Computed values

1. CuIn5Ni6 (P-6m2), zinc incorporated on the indium sublattice (site 2 of 4), sublattice concentration 1/15: BEEF-vdW ΔE_sub -0.04 eV
2. Co2PtNi2 (C2/m), (001) surface, 4.0 Å film: HSEsol (remark: doubtful: the run may have ended in a false, metastable or unconverged electronic or spin state) net spin moment 1.23 μB/atom
3. In4S3Se3 (C2), (100) face, 19.6-Å-thick slab: r2SCAN electron affinity (EA) 5.39 eV
4. CdClI, bromine incorporated on the chlorine sublattice in a sheet, sublattice concentration 1/12: HSE06 length of lattice vector a 4.145 Å, b-axis length 6.992 Å, height difference Δz between the highest and lowest atoms 3.585 Å, mean dopant–neighbour distance over the 3 closest atoms 2.808 Å, per-atom area change ΔA/A0 0.328 %
5. AuC2Cs (P4/mmm), (110) face, 10.0-Å-thick slab: HSE06 electron affinity (EA) 2.31 eV
6. Ir2Si (Pnma), Ni substituting for Si, 1 in 8: r2SCAN near-Fermi-level density of states (DOS, window half-width ≈ 0.4 eV) 0.552 states/eV per atom
7. OTi3Zn (Cmcm), neutral titanium monovacancy (site 1 of 2), relative to the pure elements, supercell of 30 atoms: r²SCAN+D3(BJ) ΔEf 2.65 eV
8. gallium (Cmcm): PBEsol mean atomic volume 17.9 A^3/atom [measured: volume 18.68 Å³/atom (257 K, diffraction)]
9. beta-Sr2SiO4 (P21/c), Ni substituting for Si, 1 in 4: HSE06 computed largest energy gap near the Fermi level 2.272 eV, computed energy gap between occupied and unoccupied states 1.978 eV, net magnetic moment of the simulation cell (spin only) 4 μB, maximum local spin moment 2.106 μB
10. Pb4S4SeSn (C2), aluminum incorporated on the tin sublattice, sublattice concentration 1/5: r2SCAN (remark: doubtful: the cells may differ in a second way, such as a distortion that only some of them made, so their differences needn't come from the stated change) ΔV/V (per-atom volumes) 0.071 %
11. Pb6SSe3Te2 (C2/m), chlorine incorporated on the selenium sublattice (site 2 of 2), 11.1% Cl doping: HSE06 computed largest energy gap near the Fermi level 0.979 eV, computed energy gap between occupied and unoccupied states 0.000 eV
12. SrCuO2 (Cmcm), Mo substituting for Cu, 1 in 8: r2SCAN (remark: doubtful: the cells may be in different spin or electronic states, so their differences needn't come from the stated change) ΔE_sub -0.71 eV
13. Mo4NbTa2Ti (R-3m), (11-20) face, 11.3-Å-thick slab: r2SCAN nearest-neighbor distance averaged over all atoms 2.726 Å, extent of the slab's atomic coordinates along the surface normal 9.023 Å, shortest nearest-neighbor distance 2.680 Å
14. MoNbSi (Pnma): SCAN+rVV10 (remark: doubtful: it includes the strain energy of another functional's geometry) formation energy per atom -0.50 eV atom⁻¹
15. SnPt3Se8 (P-3m1): SCAN+rVV10 near-Fermi-level density of states (DOS, window half-width ≈ 0.4 eV) 0.122 states/eV per atom
16. PdNi7 (Fm-3m), neutral Ni-on-Pd antisite, 32-atom cell, Ni-rich: HSE06 (remark: doubtful: it includes the strain energy of another functional's geometry) ΔEf -1.33 eV
17. Ag3Cu4 (I4mm): LDA near-Fermi-level density of states (DOS, window half-width ≈ 0.4 eV) 0.293 states/eV per atom
18. magnesium metasilicate post-perovskite, chromium incorporated on the silicon sublattice, sublattice concentration 1/12: r2SCAN net magnetic moment of the simulation cell (spin only) 2 μB, maximum local spin moment 1.826 μB
19. AlGa5N6 (Pmm2), neutral nitrogen monovacancy (site 4 of 4), relative to the pure elements, supercell of 48 atoms: HSE06 (remark: doubtful: it includes the strain energy of another functional's geometry) ΔEf 4.33 eV
20. Au3Sc4Sn (R-3m): PBEsol formation energy per atom -0.78 eV atom⁻¹
21. beryllium diphosphide (P21/c), (001) face, 10.3-Å-thick slab: HSE06 electron affinity (EA) 4.75 eV
22. molybdenum mononitride (P63/mmc), zinc incorporated on the molybdenum sublattice (site 1 of 2), 25% Zn doping: HSE06 near-Fermi-level density of states (DOS, window half-width ≈ 0.4 eV) 0.200 states/eV per atom
23. Se6Te2V9 (P1): PBEsol near-Fermi-level density of states (DOS, window half-width ≈ 0.4 eV) 0.682 states/eV per atom, energy relative to the composition-weighted average of V9Se8 and V9Te8 in their P1 forms 19.48 meV atom⁻¹
24. Cs2F6GaRb (Fm-3m), oxygen incorporated on the fluorine sublattice, sublattice concentration 1/18: PBEsol net magnetic moment of the simulation cell (spin only) 1 μB, maximum local spin moment 0.807 μB
25. Al2Ga3InSb6 (C2), neutral antimony antisite on the gallium site (site 1 of 3), cell size N_atoms = 36: r2SCAN computed energy gap between occupied and unoccupied states 0.000 eV
26. Rh2Pd7 (P-31m), neutral Rh-on-Pd antisite (next to 6 Pd and 6 Rh), 27-atom cell, Pd-rich: r²SCAN+SOC (remark: doubtful: it includes the strain energy of another functional's geometry) ΔEf -0.15 eV
27. CdAt2 (P-3m1), sheet, 3 layers: HLE16 electron affinity (EA) 4.78 eV
28. CoPt8 (I4/mmm), (100) face, 16.5-Å-thick slab: MACE-MPA-0 (machine-learned potential) γ_surf 2.12 J m⁻²
29. Ag3CuTe4Ti (I222): HSE06 median optical excitation energy 4.195 eV, energy relative to the composition-weighted average of Cu4TiTe4 and Ag4TiTe4 in their I-42m forms -11.20 meV atom⁻¹
30. TiTaPtAl3 (Amm2): PBEsol bulk elastic modulus 161 GPa
31. sodium hexachloropalladate(IV) (R-3), isolated sheet, 4-layer slab: LDA VBM depth below vacuum 7.86 eV
32. Ag2Cu3Pt (R3m), (11-20) face, 6.8-Å-thick slab: r2SCAN γ_surf 1.42 J m⁻²